crystal & space group & case & theory & remark & result & experimental value \\
\hline
GeTiO₃ & R-3 & ultrathin sheet, 2-layer slab & DFT-LDA & - & directionally averaged hole effective mass (harmonic mean) 0.610 mₑ & - \\
3R-NbSe2 & R3m & - & DFT-LDA & doubtful: it includes the strain energy of another functional's geometry & enthalpy of formation -0.9 eV per atom & - \\
Al12As9Sb2P & Pm & - & HSE & - & calculated band gap 1.9 eV & - \\
Al4P2NAs & Pm & - & GFN1-xTB (tight binding) & - & polycrystalline transverse sound velocity 3.346 km/s; θ_D from elastic constants 416.1 K & - \\
α-gallium(III) oxide(0001) surface & R-3c & 4.5 Å thick & r²SCAN & - & mean nearest-neighbor separation 1.825 Å; extent of the slab's atomic coordinates along the surface normal 2.831 Å; min. internuclear distance 1.788 Å & - \\
ZrTiN₂ & P3m1 & - & r²SCAN & - & electronic density of states near the Fermi level (within about 0.4 eV) 0.293 states/eV per atom & - \\
Al₄SeS₃ & P3m1 & neutral native Se interstitial, supercell size: 32 atoms & PBE+D3(BJ) & - & calculated largest gap near E_F 1.099 eV; calculated highest occupied to lowest unoccupied eigenvalue gap 1.099 eV & - \\
LiGe2N3 & Cmc21 & (110) surface, 14.3 Å film & GGA-PBEsol & - & ionization energy 5.8 eV & - \\
Ga₄AlAs₅ & Cm & neutral vacancy on the Ga sublattice (site 3 of 4), relative to the pure elements, supercell of 30 atoms & PET-OMAD-S (machine-learned potential) & - & energy of formation 3.2 eV & - \\
LiNbS₃(11-20) surface & R-3 & 12.3 Å thick & DFT-LDA & - & ionization energy 6.4 eV & - \\
GeSi₃(11-20) surface & R3m & hydrogen-terminated film, 7.8 Å thick & HSE06@PBE & - & ionization energy 5.0 eV & - \\
Fe₂CoNi(110) surface & P4/mmm & 8.1 Å thick & r²SCAN & doubtful: the cells may differ in a second way, such as a distortion that only some of them made, so their differences needn't come from the stated change & work function φ 4.8 eV & - \\
1H-CaAlSi(11-20) surface & - & 4.2 Å thick & GGA-PBE & - & work function φ 3.8 eV & - \\
ZnO & F-43m & (110) surface, 6.4 Å film & GGA-PBEsol & - & E_vac − E_CBM 4.7 eV & ZnO (P63mc): electron affinity = 4.2 eV (approximate) \\
AuCu₂Sn(001) surface & Cmcm & 8.8 Å thick & PBE+D3(BJ) & doubtful: it includes the strain energy of another functional's geometry & γ_surf 1.5 J m⁻² & - \\
M'-yttrium tantalate & P2/c & Zr dopant on a Ta site, on 1 of 4 sublattice sites & GGA-PBE & - & net spin magnetic moment per cell 0.979 μ_B; largest local magnetic moment (spin contribution) 0.172 μ_B & - \\
TaN & P-62m & Zr substituting for Ta (3-fold site), 1 in 18 & GGA-PBEsol & - & lattice parameter along the a axis 5.193 Å; lattice parameter c 2.902 Å; mean dopant–neighbour distance over the 3 closest atoms 2.102 Å; per-atom volume change ΔV/V_0 0.483 % & - \\
Ge₂SSe & Pmc2₁ & ultrathin sheet, 2-layer slab & SCAN & - & calculated band gap 1.3 eV & bulk Ge2SSe (alloy, Pnma): band gap = 1.28 eV (optical absorption) \\
Lu₂Si₄TaNbO₁₆ & P-4m2 & - & GGA-PBEsol & - & ρ_calc 6.399 g/cm^3; mean nearest-neighbor separation 1.714 Å; lattice parameter along the a axis 6.591 Å; lattice parameter c 5.927 Å; average distance from Nb to its 8 nearest neighbors 2.121 Å; average distance from Ta to its 8 nearest neighbors 2.119 Å & - \\
tetragonal zirconium oxysulfide & - & neutral vacancy on the Zr sublattice, supercell size: 24 atoms & GGA-PBE & - & average outward displacement of the defect's nearest neighbors 0.175 Å; maximum change in position of a host atom 0.176 Å & - \\
Co₂FeSi & Fm-3m & neutral vacancy on the Co sublattice, supercell size: 32 atoms & GGA-PBE & doubtful & electronic density of states near the Fermi level (within about 0.4 eV) 0.665 states/eV per atom; degree of spin polarisation around E_F -40.30 % & - \\
Al₂PAs & P-4m2 & neutral P-on-As antisite defect, relative to the pure elements, supercell of 32 atoms & PET-OMAD-S (machine-learned potential) & - & energy of formation -0.3 eV & - \\
WSeTe & - & ultrathin sheet & HSE & - & calculated band gap 2.0 eV & - \\
SrMg₂Sb₂ & P-3m1 & - & HSE06@PBE & - & calculated largest gap near E_F 1.550 eV; calculated highest occupied to lowest unoccupied eigenvalue gap 1.550 eV & - \\